Calculated properties

Compound & Symmetry & Theory & Average volume per atom [Å³/atom] & experimental value \\
\hline
Li1 Ni1 Pa2 S5 & Cmc2$_{1}$ & r2SCAN & 18 & - \\
C$_{4}$H$_{5}$N$_{3}$I$_{2}$ & P$\bar{1}$ & r2SCAN+rVV10 & 14 & volume 14.32 Å³/atom (150 K, diffraction) \\
I-AuBr & - & r2SCAN+rVV10 & 28 & volume 27.85 Å³/atom (diffraction) \\
As4 K7 Nb1 & Pmn2$_{1}$ & r2SCAN+rVV10 & 32 & volume 32.32 Å³/atom (diffraction) \\
Cl8 H2 K1 Ru1 & P$\bar{1}$ & r2SCAN+rVV10 & 22 & - \\
Ga2 Hf2 W1 & P4/mbm & r2SCAN & 17 & - \\
Cl18 In2 Nb6 V1 & R$\bar{3}$ & r2SCAN+U & 23 & - \\
Cu3 Rb1 S5 Sc2 & Cmcm & r2SCAN & 19 & - \\
Ba3 Hf1 O9 Rh2 & P$\bar{3}$m1 & r2SCAN & 13 & - \\
Cu1 O3 Rh1 & Cmmm & r2SCAN+U & 10 & - \\
C3 Ga3 Nb2 V4 & C2/c & r2SCAN & 13 & - \\
Co4InSn6 & I-42m & r2SCAN & 19 & - \\
Ga8 Mn4 Sc1 & I4/mmm & r2SCAN & 15 & - \\
Ba2 N1 O3 Ta1 & Immm & r2SCAN & 16 & - \\
Cu3 F12 Na4 Rb1 & Im$\bar{3}$ & r2SCAN & 13 & - \\
Li4ZnH6 & Cc & r2SCAN & 10 & - \\
VNi2P3 & Pmc21 & r2SCAN & 12 & - \\
Ag1 In1 O5 Se1 & C2/c & r2SCAN & 14 & - \\
O15 P5 Sn2 & Pc & r2SCAN & 14 & - \\
Cu2 K2 Np1 Se4 & C2/m & r2SCAN+rVV10 & 24 & - \\
In5 Mg1 Ni6 & Immm & r2SCAN & 15 & - \\
Cl6 Pu1 Sr1 & R$\bar{3}$ & r2SCAN+U & 31 & - \\
Mn1 Rh5 Sc4 & P4/mmm & r2SCAN & 16 & - \\
C1 Ga1 Ti3 & P4/mbm & r2SCAN & 14 & - \\